r²SCAN predicts that Cd2Hg2S3Se (Amm2) has a density of 6.265 g/cm³, a mean nearest-neighbour distance of 2.564 Å, a lattice parameter along the a axis of 4.224 Å, a unit cell dimension b of 8.450 Å, a c of 11.90 Å and a mean Hg-site bond distance (CN = 4) of 2.595 Å.
r²SCAN+rVV10 predicts that Ge2As2Te5 (P-3m1) (-2.4% biaxial strain in the (10-10) plane, other dimensions held) has a mean nearest-neighbour distance of 2.848 Å, a min. Ge–1NN distance of 2.884 Å and a longest Ge–X distance (X = first-shell neighbor) of 2.932 Å.
HSE12s predicts that Nb5Mo3 (P4/mmm) (at 1.5 GPa) has a V/N of 16.6 Å³ per atom.
r²SCAN+rVV10 gives LaNiAgGa (R3m) an enthalpy of formation of -0.35 eV per atom.
rVV10 gives ErHAt2 (P63/mmc) a density of 8.562 g/cm³, a mean nearest-neighbour distance of 2.799 Å, a lattice parameter along the a axis of 4.050 Å, a c of 16.06 Å and a mean Er-site bond distance (CN = 3) of 2.339 Å.
PBEsol gives SrGeNb2O8 (C2/m) (remark: doubtful) an electron band mass of 1.93 m₀.
PBEsol predicts that PdAg (P-6m2) has a density of states within about 0.2 eV of the Fermi energy of 0.472 states/eV per atom, an average v_F of 6.797 10⁵ m/s, an arithmetic mean of the Voigt and Reuss shear moduli of 54.23 GPa, a Hill-averaged Young's modulus of 146.1 GPa, an elastic tensor component C11 of 247.3 GPa and an elastic tensor component C12 of 126.1 GPa.
HSE06 gives Na3AgCl3Br (Pm-3m) a computed minimum direct energy gap of 4.734 eV.
PBEsol gives YTa3Al8 (R3m) an elastic tensor component C33 of 199.0 GPa, an elastic tensor component C44 of 94.80 GPa, a ν_H of 0.229, a longitudinal wave velocity of the polycrystalline aggregate of 5.797 km s⁻¹, an aggregate shear-wave velocity V_S of 3.438 km s⁻¹ and a Θ_D (elastic) of 445.6 K.
r²SCAN predicts that IrPtGeSi (Pmn21) has an enthalpy of formation of -0.60 eV per atom.
WC predicts that TiCo3Al2 (P4/mmm) has a density of states within about 0.2 eV of the Fermi energy of 0.597 states/eV per atom, a spin polarization P close to the Fermi level of 18.82 % and a largest single-site spin moment (m_max) of 0.377 μB.
SCAN+rVV10 gives tetradymite-type Bi2Se2Te (-0.75% biaxial strain in the (0001) plane) a V/N of 30.4 Å³ per atom. Experiment gives unstrained Bi2Se2Te (R-3m) a volume of 29.43 Å³/atom (diffraction).
PBEsol+D3 gives Cu2CdSiSe4 (I-42m) (remark: doubtful: it includes the strain energy of another functional's geometry) an enthalpy of formation of -0.35 eV per atom.
HSE12s gives Mn2AlGe (I4mm) a computed energy band gap of 0.00 eV.
evGW0@r²SCAN gives Cd2OS (Cm) a computed energy band gap of 1.09 eV.
MACE-MPA-0 (machine-learned potential) gives RuPt4 (I4/m) a lowest Γ-point phonon frequency excluding acoustic modes (imaginary reported as negative) of 92.41 cm-1.